Compound & Space group & System & Functional & Remark & Result & experiment \\
\hline
Ba$_{3}$NbFe$_{2}$S$_{9}$ & P$\bar{3}$m1, no. 164 & under 2 GPa & r2SCAN & - & ΔV/V$_{0}$ -2.829 % & - \\
AgNbS3 & P21/m & - & PBEsol+DMFT & - & highest long-lived on-site d-electron moment in the paramagnetic (PM) phase 0.039 μ_B; highest instantaneous on-site magnetic moment of the d electrons 1.642 μ_B & - \\
BaAl$_{2}$ZrO$_{6}$ & P2$_{1}$/c, no. 14 & biaxially strained by +1.2% in the (001) plane & r2SCAN & doubtful & electron effective mass m* 0.51 mₑ & - \\
HfZrI$_{4}$Cl$_{2}$ & C2, no. 5 & - & rev-vdW-DF2 & - & spectral reflectance at 589 nm 14.82 %; RI at 589 nm 2.249; k at 589 nm 0.071; RI at 193 nm 2.235; k at 193 nm 1.225 & - \\
Y$_{2}$TiN$_{3}$ & Cmmm, no. 65 & - & PBEsol & - & E$_{f}$ -1.7 eV atom⁻¹ & - \\
MgTaPd$_{6}$ & P4/mmm, no. 123 & - & OFR2 & - & E$_{f}$ -0.5 eV atom⁻¹ & - \\
C$_{34}$H$_{20}$F$_{4}$O$_{2}$ & P$\bar{1}$, no. 2 & - & r²SCAN+D3(BJ) & - & cell length a 6.026 Å; length of lattice vector b 9.177 Å; unit cell dimension c 11.52 Å; ρ 1.527 g cm⁻³; mean nearest-neighbour distance 1.176 Å; shortest bond length from C to its first coordination sphere 1.077 Å & a = 6.081, b = 9.267 Å (single crystal, 93.1 K, single-crystal X-ray diffraction, on the paper's own axes) \\
Ca$_{2}$ScTaO$_{6}$ & Fm$\bar{3}$m, no. 225 & - & MS-PBEl & - & volume 13 Å3/atom & - \\
ThPb & P4/mmm & - & PBEsol & - & average DOS within approximately ±0.2 eV of the Fermi level 0.737 states/eV per atom; Fermi velocity averaged over the Fermi surface 4.431 10⁵ m/s & - \\
Co7Sn & Fm-3m & - & r2SCAN & - & ρ 9.126 g cm⁻³; mean nearest-neighbour distance 2.576 Å; cell length a 7.285 Å; mean distance d$_{avg}$ of the 12 nearest atoms from the Co site 2.576 Å & - \\
BiAs$_{7}$Se$_{12}$ & Pm, no. 6 & - & HSE06+D3(BJ) & doubtful: it includes the strain energy of another functional's geometry & E$_{f}$ -0.1 eV atom⁻¹ & - \\
Ni$_{5}$CdP & P4/mmm, no. 123 & at the lattice parameters of Ni$_{5}$InP & HSE06 & - & average DOS within approximately ±0.2 eV of the Fermi level 0.373 states/eV per atom & - \\